When a (10-10) film of ZnAgHf (thickness ≈ 13 Å, indices referred to the ordered cell) is calculated with optB88-vdW, the electron work function is 4.42 eV.
When Si substituting for As in Al2PAs (P-6m2) (1 in 9) is calculated with GGA-PBEsol, the electronic DOS in a window of about ±0.4 eV centered on the Fermi energy is 0.221 states/eV per atom.
When a N substitutional on O (N_O) (2-fold site) in MgMoO4 (magnesium molybdate) (C2/c) (substituted fraction x = 1/24) is calculated with r2SCAN+D3(BJ), the unit-cell edge length a is 6.312 Å, the lattice parameter b is 12.00 Å, the c-axis length is 4.836 Å, the mean dopant–nearest-neighbour distance is 1.813 Å and the change in average atomic volume is -0.122 %.
When TiZrAg2Y2S8 (C2/m) is calculated with r²SCAN, the conduction-band effective mass is 0.44 m₀.
We ran LDA on the (100) face of BiAuCaSe3 (P21/m) (d_slab = 15.1 Å) and found that its E_vac − E_VBM is 4.96 eV.
We ran HSE on a Bi substitutional on Ni (Bi_Ni) in PtNiLa2O6 (C2/m) (substituted fraction x = 1/4) (remark: not the ground state; doubtful: the cell isn't fully relaxed) and found that its calculated largest spacing between adjacent energy levels near the Fermi level is 2.063 eV, its calculated gap between the highest occupied and lowest unoccupied levels is 0.000 eV, its net spin magnetisation per cell is 5 Bohr magnetons and its highest spin magnetic moment among all atomic sites is 1.703 Bohr magnetons.
When Co2NiPtCu6 (Pm) is calculated with GGA-PBEsol, the E_mix (ref. CoNiCu3 and CoPtCu3, both R3m) is -20.83 meV per atom, the isotropic Poisson ratio (VRH) is 0.327, the polycrystalline longitudinal elastic wave velocity v_l is 5.260 km/s, the S-wave velocity of the polycrystalline material is 2.670 km/s and the elastic-constant Debye temperature T_D is 394.7 K.
In experiments on GaLiK2As2 (Cmce), the volume is 24.63 Å³/atom (diffraction). When GaLiK2As2 (Cmce) is calculated with r2SCAN+rVV10+SOC, the V/N is 24.3 Å³ per atom.